Computed values

Compound  Symmetry  Case  Method  Remark  Result  experiment
BaSrLaBiO6  P-1  -  PBEsol, on the structure from HSE06  -  ε∞ (PBEsol) 4.72  -
intermetallic HfMn6Sn6  P6/mmm, no. 191  -  RPBE  on (0001)  double-layer capacitance (RPBE) 16.4 μF/cm²; PZC (RPBE) -0.40 V  -
EuGe2-type calcium disilicide (01-11) surface  P-3m1, no. 164  -  the study of adsorption in BEEF-vdW (on RPBE's structures)  -  BEEF-vdW ensemble uncertainty in the H adsorption energy 0.09 eV; standard deviation σ_BEEF of the binding energy of adsorbed CO 0.16 eV; standard deviation of E_ads(H) − E_ads(CO) over the BEEF-vdW ensemble 0.12 eV  -
lead zirconium titanium oxide (Pb18ZrTiO22)  I4, no. 79  -  HSE06+D3  -  calculated band-gap energy (incl. SOC) 2.27 eV; mass density 9.40 g cm⁻³; ΔE vs. competing phases 21 meV/atom  -
intermetallic ScCuIn2  I4/mmm, no. 139  -  r2SCAN+rVV10  -  calculated E_gap 0.00 eV  -
niobium nickel silicide (NbNi15Si24)  P3m1, no. 156  (20-21) facet, without spin polarization  r2SCAN  -  γ_surf 1.58 J/m^2  -
lithium thioantimonate  Pmn21, no. 31  -  a calculation of effective masses (r2SCAN on HSE06+D3's structure, without spin-orbit coupling)  -  energy separation between the CBM and the opposite-spin conduction band edge 0.00 eV; energy of the next band above the CBM at the same k-point, relative to the CBM 0.36 eV; minimum VB1–VB2 splitting over states near the VBM 0.00 eV; minimum eigenvalue of the hole effective-mass tensor 1.75 mₑ; hole effective mass in the heaviest direction 3.58 mₑ; splitting between the spin-up and spin-down valence band maxima 0.00 eV  -
cadmium pyroborate  P-1, no. 2  -  r2SCAN  -  cell volume per atom 11.7 Å³ per atom  volume = 11.68 Å³/atom (293 K, diffraction)
intermetallic Ca3Ni2In3 (100) surface  C2/m, no. 12  sites: 1  RPA, on RPBE's structures  -  RPA adsorption energy of H -0.25 eV; E_ads^RPA(CO) -0.23 eV; E_ads(H) − E_ads(CO) (RPA) -0.02 eV  -
terbium gallium oxide (Tb3GaO6)  Cmc21, no. 36  -  HSE06  4f levels left out  calculated min. direct gap 5.48 eV  -
Co3Pd  P63/mmc  (10-11) surface  r2SCAN  -  work function φ 4.37 eV  -
praseodymium copper silicide (PrCuSi)  P63/mmc, no. 194  -  r2SCAN  -  formation energy from the elements -0.66 eV per atom  -